Task: estimate the DFT-PBE result for wurtzite mercury sulfide (P6<sub>3</sub>mc) (at the lattice parameters of CdS) (remark: doubtful).
Answer: Voigt–Reuss–Hill shear modulus 13.52 GPa, aggregate Young's modulus Y (VRH) 37.65 GPa, elastic stiffness coefficient c<sub>11</sub> 78.02 GPa, elastic stiffness coefficient c<sub>12</sub> 53.60 GPa, elastic stiffness coefficient c<sub>13</sub> 43.07 GPa and elastic stiffness coefficient c<sub>33</sub> 86.49 GPa

Task: estimate the PET-OMAD-S (machine-learned potential) result for NiAs-type rhodium monotelluride.
Answer: Voigt–Reuss–Hill shear modulus 36.71 GPa, aggregate Young's modulus Y (VRH) 101.0 GPa, elastic stiffness coefficient c<sub>11</sub> 179.6 GPa, elastic stiffness coefficient c<sub>12</sub> 115.4 GPa, elastic stiffness coefficient c<sub>13</sub> 103.0 GPa and elastic stiffness coefficient c<sub>33</sub> 210.2 GPa

Q: What does PET-MAD-S 1.6 (machine-learned potential) give for Rb4SnS4 (P-43m) (on the lattice of Cs4SnS4)?
A: The Voigt–Reuss–Hill shear modulus is 8.15 GPa, the aggregate Young's modulus Y (VRH) is 17.19 GPa, the elastic stiffness coefficient c<sub>11</sub> is 17.24 GPa, the elastic stiffness coefficient c<sub>12</sub> is 1.03 GPa and the elastic stiffness coefficient c<sub>44</sub> is 8.18 GPa.

Task: estimate the PET-OMAD-S (machine-learned potential) result for Sn3C2Ge (P3m1).
Answer: Voigt–Reuss–Hill shear modulus 37.95 GPa, aggregate Young's modulus Y (VRH) 99.69 GPa, elastic stiffness coefficient c<sub>11</sub> 134.9 GPa, elastic stiffness coefficient c<sub>12</sub> 59.33 GPa, elastic stiffness coefficient c<sub>13</sub> 63.21 GPa and elastic stiffness coefficient c<sub>33</sub> 165.5 GPa

When CdSe (F-43m) is measured, the Young's modulus is 53 GPa (film, on GaSb (211)B substrate, nanoindentation). When CdSe (P63mc) is measured, the shear modulus is 15.29 GPa (polycrystal, 295 K, from pulse-echo speeds of sound).
Q: What does RPBE give for cubic cadmium selenide (F-43m)?
A: The Voigt–Reuss–Hill shear modulus is 15.51 GPa, the aggregate Young's modulus Y (VRH) is 41.98 GPa and the elastic stiffness coefficient c<sub>44</sub> is 22.54 GPa.

Q: What does CHGNet 0.3.0 (machine-learned potential) give for SnW<sub>2</sub>O<sub>8</sub> (Cmmm)?
A: The Voigt–Reuss–Hill shear modulus is 99.04 GPa, the aggregate Young's modulus Y (VRH) is 260.6 GPa, the Poisson's ratio (Voigt–Reuss–Hill average) is 0.316, the polycrystalline longitudinal elastic wave velocity v<sub>l</sub> is 6.959 km/s, the polycrystalline transverse sound velocity is 3.610 km/s and the θ<sub>D</sub> from elastic constants is 522.5 K.

Q: What does DFT-PBE give for ordered Cd<sub>0.5</sub>Hg<sub>0.5</sub>Se (R3m)?
A: The Voigt–Reuss–Hill shear modulus is 14.33 GPa, the aggregate Young's modulus Y (VRH) is 38.75 GPa, the elastic stiffness coefficient c<sub>11</sub> is 67.85 GPa, the elastic stiffness coefficient c<sub>12</sub> is 34.30 GPa, the elastic stiffness coefficient c<sub>13</sub> is 29.50 GPa and the elastic stiffness coefficient c<sub>33</sub> is 71.03 GPa.

Task: estimate the PET-OMat-S (machine-learned potential) result for ordered Sc<sub>0.25</sub>In<sub>0.25</sub>Al<sub>0.5</sub>N (Aem2).
Answer: Voigt–Reuss–Hill shear modulus 74.13 GPa, aggregate Young's modulus Y (VRH) 191.6 GPa, maximum phonon frequency at Γ (simulation cell) 687.0 1/cm, configurational energy (I-4 ordering taken as zero) 2.241 meV atom⁻¹, Poisson's ratio (Voigt–Reuss–Hill average) 0.292 and polycrystalline longitudinal elastic wave velocity v<sub>l</sub> 7.597 km/s

Task: estimate the MACE-MPA-0 (machine-learned potential) result for YTiFe<sub>2</sub>Co<sub>2</sub> (Imm2).
Answer: Voigt–Reuss–Hill shear modulus 38.89 GPa and aggregate Young's modulus Y (VRH) 105.7 GPa

Q: What does PBE+D3(BJ) give for 1T-SnSSe?
A: The Voigt–Reuss–Hill shear modulus is 21.26 GPa, the aggregate Young's modulus Y (VRH) is 53.12 GPa, the elastic stiffness coefficient c<sub>11</sub> is 113.2 GPa, the elastic stiffness coefficient c<sub>12</sub> is 30.75 GPa and the elastic stiffness coefficient c<sub>13</sub> is 15.59 GPa.

Q: What does PET-OMat-S (machine-learned potential) give for CuFePt<sub>3</sub>Ni<sub>3</sub> (P-4m2)?
A: The Voigt–Reuss–Hill shear modulus is 76.11 GPa, the aggregate Young's modulus Y (VRH) is 201.2 GPa, the elastic stiffness coefficient c<sub>11</sub> is 246.3 GPa, the elastic stiffness coefficient c<sub>12</sub> is 161.3 GPa, the elastic stiffness coefficient c<sub>13</sub> is 151.7 GPa and the elastic stiffness coefficient c<sub>33</sub> is 268.7 GPa.

Q: What does MACE-MPA-0 (machine-learned potential) give for Au<sub>2</sub>PtSnO<sub>4</sub> (P-3m1)?
A: The Voigt–Reuss–Hill shear modulus is 16.29 GPa, the aggregate Young's modulus Y (VRH) is 46.45 GPa, the elastic stiffness coefficient c<sub>11</sub> is 119.4 GPa, the elastic stiffness coefficient c<sub>12</sub> is 90.86 GPa, the elastic stiffness coefficient c<sub>13</sub> is 88.60 GPa and the elastic stiffness coefficient c<sub>33</sub> is 176.0 GPa.